* NaV2Br6 (Fdd2): r2SCAN+U lead of parallel spins over the best other order 9 meV per magnetic atom
* LaRuSi3 (I4mm): r²SCAN formation energy -0.73 eV per atom
* CsCoCl3 (Pm-3m): r2SCAN+U+rVV10 density 4.05 g/cm³, energy above competing phases 37 meV/atom
* Na5Li (P-6m2): r²SCAN formation energy 0.02 eV per atom
* NbLuBa2O6 (No. 14): r²SCAN theoretical band gap 2.87 eV
* BeB2O4 (No. 9): r²SCAN bulk modulus 250 GPa
* Nb2Co2GaSb (R3m): r²SCAN energy above competing phases -31 meV/atom
* CrMn2Cs2Se4 (No. 72): r²SCAN density 4.60 g/cm³, energy above competing phases 37 meV/atom, cohesive energy 3.50 eV/atom
* Mn2MgN2 (No. 137): r²SCAN largest atomic moment 3.27 μB, magnetisation 0.00 T, lead of parallel spins over the best other order -782 meV per magnetic atom
* CrGaO3 (No. 62): r2SCAN+U largest atomic moment 2.38 μB, magnetisation 0.00 T, lead of parallel spins over the best other order -20 meV per magnetic atom
* cubic spinel V2MgO4: PBE shear modulus 61 GPa, Young's modulus 164 GPa
* strontium chromate (SrCrO4) (No. 141): PBE net magnetic moment 0.00 μB per atom
* RuTiAgBaO6 (No. 25): r²SCAN formation energy -2.05 eV per atom
* cesium hexabromopalladate (Cs2PdBr6) (No. 164): HSEsol theoretical band gap 1.88 eV [expt.: Cs2PdBr6 (Fm-3m): band gap 1.58 eV (single crystal, diffuse reflectance)]
* LiAgB2O4 (I-4): r2SCAN+rVV10 net magnetic moment 0.00 μB per atom
* BaSiO3 (R-3m): derived from the RPA on formation and cohesion (on PBEsol's orbitals) formation energy per O atom by the RPA -4.99 eV